With r2SCAN meta-GGA, we obtain for cubic AuCaBi a lattice constant a of 6.906 Å, a density of 8.993 g/cm³, a mean distance to the nearest neighbour of 2.991 Å and a mean distance from Bi to its 4 nearest neighbours of 2.991 Å. In the lab, it shows a = 6.851 Å (diffraction).